* SnMgO₂ (P4mm): rev-vdW-DF2 volume per atom 18 Å3/atom
* Bi₂MnTe₄, nanosheet: DFT-r2SCAN calculated band-gap energy 1.1 eV
* Bi2O3 (Fdd2): PET-MAD-S 1.6+D3(BJ) (machine-learned potential) volume per atom 17 Å3/atom; vs observed: Bi2O3 (P-421c): volume 16.91 Å³/atom (diffraction)
* SnKO₃ (P4mm): DFT-PBEsol electronic DOS in a window of about ±0.2 eV centered on the Fermi energy 0.958 states/eV per atom